Computed values

Mo₄Cr₂Ta₃ [P3̄m1], +1.5% uniaxial strain parallel to [11̄00]
functional: optPBE-vdW
calculated band gap Eg: 0.00 eV

BiAuTe [C2/c]
functional: HISS
electron band mass: 0.31 mₑ

CdI2-type SiS₂, strained +2.25% in shear between [0001] and [112̄0]
functional: rev-vdW-DF2
calculated band gap Eg: 1.30 eV

Pd3Pb4 [C2/m]
functional: SevenNet-0 (machine-learned potential)
wavenumber of the lowest-lying optical phonon at the Brillouin zone centre (negative if imaginary): 40.09 1/cm

C8H6Se2 [P21/c], at 3 GPa
functional: MGGAC
calculated band gap Eg: 2.54 eV

Al₂Ni₂PtCu [Amm2]
functional: PET-OMat-S (machine-learned potential)
shear modulus (VRH average): 65.61 GPa
Young's modulus (Voigt–Reuss–Hill average): 173.4 GPa
Poisson's ratio (Hill): 0.322
polycrystalline longitudinal elastic wave velocity vl: 5.176 km s⁻¹
transverse wave speed cT in a polycrystalline solid: 2.655 km s⁻¹
Debye temperature derived from elastic moduli: 378.6 K

CdCN₂ [R3̄m]
functional: rev-vdW-DF2
theoretical density: 4.727 g/cm3
avg. NN distance rNN: 1.523 Å
cell length a: 3.562 Å
lattice parameter c: 14.62 Å
⟨dNN⟩ (Cd site, 2-fold coordination): 2.381 Å
expt.: a = 3.532, c = 14.555 Å (diffraction)

Sr₃BaO₃ [Imm2], ε_biax = -0.5% in the (001) plane
functional: DFT-PBEsol
strain energy per atom: 0.178 meV per atom
average of the two in-plane principal stresses (tension taken as positive): -0.172 GPa

Cd3GeO [Pm-3m]
functional: AM05
remark: doubtful: it includes the strain energy of another functional's geometry
ΔEf: -0.02 eV per atom

CoMnP [P4/nmm]
functional: r2SCAN+rVV10
mean atomic volume: 11.6 A^3/atom
expt.: CoMnP (Pnma): volume = 11.63 Å³/atom (diffraction)

ilmenite-type TiNiO₃
functional: hybrid DFT (HSE06)
remark: not the ground state
calculated band gap Eg: 3.93 eV

FeCr₃Ta₂ [R3̄m]
functional: AM05
density of states within about 0.2 eV of the Fermi energy: 1.309 states/eV per atom
spin polarization around the Fermi energy: 21.86 %
maximum site-projected spin moment: 1.261 μ_B

CuZn₇ [Fmmm], ε_biax = -4.5% in the (010) plane
functional: SevenNet-l3i5 (machine-learned potential)
strain energy per atom: 15.77 meV per atom
average of the two in-plane principal stresses (tension taken as positive): -4.213 GPa

Mo3Sb [Pm-3n], +3% biaxial strain in the (001) plane, other dimensions held
functional: DFT (r2SCAN)
calculated band gap Eg: 0.00 eV

Pt₂HfSe₄Te₂ [Cm], ε_biax = -1% in the (001) plane
functional: rev-vdW-DF2
mean atomic volume: 24.1 A^3/atom

Ti4MoAl3 [P4/mmm], on the lattice of Ti4MoRu3
functional: r2SCAN-L
density of states within about 0.2 eV of the Fermi energy: 0.872 states/eV per atom

SeBr₃ [Cm]
functional: r2SCAN+D3(BJ)
remark: doubtful
electron band mass: 1.56 mₑ

Ni₉FeTi₂ [P4/mmm]
functional: optPBE-vdW
density of states within about 0.4 eV of the Fermi energy: 0.606 states/eV per atom
spin polarization around the Fermi energy: -24.76 %
maximum site-projected spin moment: 2.949 μ_B

CoAg3Ti3Al [C222]
functional: OFR2
remark: doubtful: it includes the strain energy of another functional's geometry
ΔEf: 0.02 eV per atom

cubic BaFeO3 [Pm-3m], +2.4% uniaxial strain along [001], other dimensions held
functional: hybrid DFT (HSE06)
density of states within about 0.2 eV of the Fermi energy: 0.077 states/eV per atom
spin polarization around the Fermi energy: 99.91 %
maximum site-projected spin moment: 3.778 μ_B

CH₃N₃O₂Se [P1̄], at 8 GPa
functional: rVV10
remark: without LO-TO splitting
highest-frequency Γ mode without LO–TO splitting: 3159 1/cm

CsBrI₆ [R3̄m]
functional: DFT (r2SCAN)
calculated band gap Eg: 1.16 eV

BaCo2Si [Pmmn]
functional: DFT-PBEsol
mean atomic volume: 19.5 A^3/atom

Mo₃WSe₈ [P6̄m2], ε_biax = -3% in the (0001) plane
functional: HSE06+D3
calculated Eg^dir: 2.235 eV
hole conductivity effective mass (directional harmonic mean): 0.669 mₑ
strain energy per atom: 29.81 meV per atom
average of the two in-plane principal stresses (tension taken as positive): -8.165 GPa

MnRbSb [P4/nmm]
functional: rev-vdW-DF2
mean atomic volume: 30.1 A^3/atom
expt.: volume = 31.60 Å³/atom (diffraction)

ScInNa₂Se₄ [I4̄]
functional: N12-SX
remark: doubtful: it relaxed to a cell whose proportions differ from the given one's by over 8%
mean atomic volume: 30.6 A^3/atom

famatinite Cu₃SbS₄ [I4̄2m], +0.8% uniaxial strain parallel to [110]
functional: PET-MAD-S 1.6 (machine-learned potential)
strain energy per atom: 0.289 meV per atom
uniaxial stress (+ tensile, − compressive): 0.613 GPa

ZnNbF6 [Fm-3m]
functional: WC
remark: doubtful: the average over energy may be far from the value at the Fermi level itself, and can even change the other way
density of states within about 0.2 eV of the Fermi energy: 1.839 states/eV per atom

HfZrV6Ge4 [Amm2], on the lattice of HfZrTi6Ge4
functional: optB88-vdW
density of states within about 0.4 eV of the Fermi energy: 0.681 states/eV per atom

Cu₃Pt₄Cr [I4/mmm]
functional: MACE-MPA-0 (machine-learned potential)
shear modulus (VRH average): 76.74 GPa
Young's modulus (Voigt–Reuss–Hill average): 202.1 GPa
C11: 264.5 GPa
C12: 147.4 GPa
C13: 153.9 GPa
C33: 221.4 GPa

Ge₂Si₃ [Imma]
functional: DFT (r2SCAN)
ΔEf: 0.01 eV per atom

Ta₇Ge [Pm3̄]
functional: DFT-PBEsol
bulk modulus B0: 203 GPa